Calculated properties

Compound  Symmetry  Case  Theory  Remark  Result  measured
La2PtO5  No. 140  -  r2SCAN  the magnetic order is undecided  largest atomic moment 0.73 μB; magnetisation 0.18 T; size of the spin polarisation at Fermi level 99 %; lead of parallel spins over the best other order 0.0 meV per magnetic atom  -
Nb4Mn2Ge  No. 191  -  r2SCAN  -  largest atomic moment 2.97 μB; magnetisation 0.00 T; size of the spin polarisation at Fermi level 0.00 %; lead of parallel spins over the best other order -92 meV per magnetic atom  -
FeCoPt2  No. 123  -  r2SCAN  -  density 15.36 g/cm³; energy above competing phases -27 meV/atom; cohesive energy 5.48 eV/atom; states at Fermi level 0.42 per eV per atom  -
InRhTiO5  No. 14  -  r2SCAN  -  density 6.44 g/cm³; energy above competing phases 24 meV/atom; cohesive energy 5.42 eV/atom  -
magnesium metagermanate  No. 12  -  r2SCAN  -  volume 11 Å³ per atom  MgGeO3 (C2/c): volume = 10.88 Å³/atom (293 K, diffraction)
Ni3VO5  No. 12  -  r²SCAN+U  -  net moment 0.1 μB per atom  -
LaSbTe3  No. 11  -  r²SCAN+rVV10  -  volume 32 Å³ per atom  -
Mn3B2N  No. 65  -  r2SCAN  -  bulk modulus 169 GPa  -
In2Al  No. 147  -  r2SCAN  -  net moment 0.0 μB per atom  -
Li2RuNbO6  No. 146  (2-1-16) slab  r2SCAN  may be polar  surface energy 1.3 J/m²  -
Co8AlSi4  No. 166  -  r2SCAN  -  volume 11 Å³ per atom  -
Pb2S  No. 129  -  r²SCAN+rVV10  -  volume 28 Å³ per atom  -
Ba4IrO6(O2)  No. 11  -  r2SCAN  -  largest atomic moment 1.13 μB; magnetisation 0.00 T; lead of parallel spins over the best other order -19.4 meV per magnetic atom  -
lithium alanate  No. 30  -  HSE06  -  calculated band gap 4.6 eV  -
BaNb5O8  No. 83  (100) slab  r2SCAN  -  work function 2.2 eV  -
praseodymium(III) hydride  No. 12  -  PBEsol  -  energy of formation -0.6 eV per atom  -
V4O4(PO4)F  No. 85  -  r²SCAN+U  -  calculated least direct gap 1.51 eV  -
Sr2TiSiO6  No. 1  -  the learned potential PET-MAD, at its own relaxed structure and not DFT's  -  volume in a learned potential, at its own relaxed structure 12.55 Å³ per atom; formation energy in a learned potential, at its own relaxed structures -3.277 eV per atom; energy above rivals in a learned potential, at its own relaxed structures 102 meV per atom  -
YGe3N5  No. 5  -  r2SCAN  -  volume 13 Å³ per atom  -
Cu2RuTe3  No. 36  -  r²SCAN+rVV10  -  density 8.22 g/cm³; energy above competing phases 128 meV/atom; cohesive energy 3.86 eV/atom; states at Fermi level 0.15 per eV per atom  -
Ba3CS  No. 12  -  r2SCAN  the magnetic order is undecided  largest atomic moment 0.10 μB; magnetisation 0.04 T; size of the spin polarisation at Fermi level 33 %  -
FeRhGa2  No. 139  -  r2SCAN  -  volume 13 Å³ per atom  -
Mg3B2N4  No. 52  -  r2SCAN  -  density 1.93 g/cm³; energy above competing phases 41 meV/atom; cohesive energy 5.16 eV/atom  -
MoCu3  No. 2  -  r2SCAN  -  density 9.40 g/cm³; energy above competing phases 41 meV/atom; cohesive energy 4.29 eV/atom; states at Fermi level 0.37 per eV per atom  -